DFT results

DFT (r2SCAN) run on LaOsIrB2 (space group Fdd2) finished: bulk modulus B_0 = 198 GPa
hybrid DFT (HSE06) run on AlCrV2O6 (space group No. 73) finished: formation energy = -2.75 eV atom⁻¹
DFT (r2SCAN) run on MgCo2Ge2 (space group No. 139) finished: formation energy = -0.09 eV atom⁻¹
r²SCAN+rVV10 run on Cs3Ga2AlTe6 (space group No. 140) finished: bulk modulus B_0 = 21 GPa
DFT (PBEsol) run on Ti2V3CrB2C4 (space group No. 38) finished: magnetic moment per atom = 0.00 μB per atom
DFT (r2SCAN) run on SnAs2O5 (space group Pbcn) finished: volume = 13.8 Å3/atom
hybrid DFT (HSE06) run on Ra2InNbO6 (space group No. 225) finished: calculated smallest direct gap = 5.09 eV
DFT (r2SCAN) run on BaSiC3 (space group No. 191) finished: formation energy = -0.24 eV atom⁻¹
r²SCAN+rVV10 run on NaLa2CoZnB (space group No. 129) finished: weighted surface energy γ̄ (Wulff shape) = 0.51 J/m², surface area fraction of the dominant form on the equilibrium crystal shape = 68 %, ECS flatness = 4.38, elongation of the Wulff polyhedron = 1, Wadell sphericity of the Wulff polyhedron = 0.66, nanoparticle formation energy (size 5 nm) = -0.120 eV atom⁻¹
DFT (r2SCAN) run on InGa3Ge2S2 (space group No. 7), (001) facet finished: γ_surf = 0.53 J/m²
DFT (r2SCAN) run on Cd2HfSiO6 (space group P21/c) finished: density = 8.17 g/cm^3, energy relative to competing phases = 116 meV per atom, atomisation energy per atom = 5.50 eV atom⁻¹
hybrid DFT (HSE06) run on Ga2S3 (space group No. 44) finished: magnetic moment per atom = 0.00 μB per atom
hybrid DFT (HSE06) run on K3NaSn2O6 (space group No. 12) finished: calculated VBM–CBM gap = 4.34 eV
DFT (r2SCAN) run on KBaNb5O9 (space group No. 99) finished: formation energy = -2.71 eV atom⁻¹
r²SCAN+rVV10 run on ordered Ba0.75Sr0.25O2 (space group No. 13) finished: formation energy = -2.16 eV atom⁻¹
hybrid DFT (HSE06) run on Ta2O5 (space group No. 82) finished: calculated smallest direct gap = 4.51 eV, calculated E_gap with SO coupling = 4.41 eV, density = 7.67 g/cm^3, energy relative to competing phases = -120 meV per atom; vs measured: Ta2O5 (Amm2): band gap 4.0 eV (powder, diffuse reflectance); Ta2O5 (phase not stated): band gap 3.9 eV; Ta2O5 (rhombic): density 8.2 g/cm³
r²SCAN+rVV10 run on CdZnTe2 (space group P-4m2) finished: volume = 31.2 Å3/atom
the study of adsorption in HSE06 (starting from r²SCAN's structures) run on MnHfO3 (space group No. 148), (0001) facet, slab: large finished: HSE06 adsorption energy of CO = -0.30 eV
DFT (r2SCAN) run on CaFe2AsN (space group No. 63) finished: weighted surface energy γ̄ (Wulff shape) = 1.16 J/m², surface area fraction of the dominant form on the equilibrium crystal shape = 68 %, ECS flatness = 1.06, elongation of the Wulff polyhedron = 1.47, Wadell sphericity of the Wulff polyhedron = 0.89, nanoparticle formation energy (size 5 nm) = -0.539 eV atom⁻¹
DFT (r2SCAN) run on CdBON (space group No. 167) finished: bulk modulus B_0 = 129 GPa
DFT (r2SCAN) run on NaZr27Bi18N18 (space group No. 156) finished: density = 8.26 g/cm^3, atomisation energy per atom = 5.58 eV atom⁻¹, electronic density of states at the Fermi level N(E_F) = 0.342 per eV per atom
G₀W₀@r²SCAN run on KNaAl2Te2Se2 (space group No. 15), against: water finished: calculated electronic energy gap E_g in the G0W0 approximation = 3.74 eV
DFT (r2SCAN) run on NbAsO4 (space group No. 14) finished: magnetic moment per atom = 0.00 μB per atom
r²SCAN+rVV10 run on Sc2PbB3 (space group No. 164) finished: magnetic moment per atom = 0.00 μB per atom